Compound	Space group	Theory	Volume per atom [Å3/atom]	experimental value
monoclinic ordered K1.5Na0.5TcO4	C2/m	DFT (r2SCAN)	16.7	-
orthorhombic Ba3Zn4Ga4	Immm	DFT (r2SCAN)	25.5	-
Y2VCoSi2C	Cm	DFT (r2SCAN)	16.1	-
orthorhombic S2O6I2F2	P2_12_12_1	r2SCAN+rVV10	17.6	-
Fe3Ir2	C2/m	DFT (r2SCAN)	13.0	-
triclinic PdSBrCl	P-1	r2SCAN+rVV10	23.5	-
tetragonal Sr2CaGa	I-4	DFT (r2SCAN)	38.3	-
monoclinic Fe2Nb2O7	C2/m	r2SCAN+U	13.8	-
tetragonal EuClF	P4/nmm	DFT (r2SCAN)	21.7	-
triclinic Na2InVCl6	P1	r2SCAN+U+rVV10	25.2	-
triclinic C8H10O4	P-1	r2SCAN+rVV10	8.7	volume 8.81 Å³/atom (100 K, diffraction)
monoclinic Pd8AlSb2	C2/m	DFT (r2SCAN)	16.3	-
NiAuSb	F-43m	DFT (r2SCAN)	18.3	-
Zr2RhIr	Pm	DFT (r2SCAN)	18.1	-
orthorhombic CsPbBr2Cl	Cmcm	r2SCAN+rVV10	36.2	-
tetragonal CaMgMo2O8	I-4m2	DFT (r2SCAN)	13.7	-
Na3Sr2EuBiAs2	Amm2	r2SCAN+rVV10	28.1	-
tetragonal YCoGa6	P4/mmm	DFT (r2SCAN)	17.1	-
trigonal La3As2Te	P-3m1	r2SCAN+rVV10	30.8	-
triclinic C12H11BrO4S	P-1	r2SCAN+rVV10	10.4	-
Cs2NaGdF6	Fm-3m	DFT (r2SCAN)	18.8	-
triclinic MnSb4O12	P1	r2SCAN+U	11.8	-
triclinic C15H22O3	P1	r2SCAN+rVV10	8.2	volume 8.65 Å³/atom (123 K, diffraction)
trigonal K3HgNp2O9	P-3m1	DFT (r2SCAN)	15.6	-
orthorhombic VFeCoPt	Pmmm	DFT (r2SCAN)	12.8	-
CsKNbCl6	P-31c	r2SCAN+rVV10	34.9	-
MgPt7Si2	I4/mmm	DFT (r2SCAN)	15.4	-
monoclinic Sr2Zn2Ga3	C2/m	DFT (r2SCAN)	24.3	-
rhombohedral CdCr2SnO6	R3	r2SCAN+U	11.1	-
Ti3AlN	Cmcm	DFT (r2SCAN)	13.8	-
monoclinic CsAgBeCl4	P2_1/m	r2SCAN+rVV10	25.0	-
trigonal Mg3Ag2Ga4Al2	P-3m1	DFT (r2SCAN)	18.8	-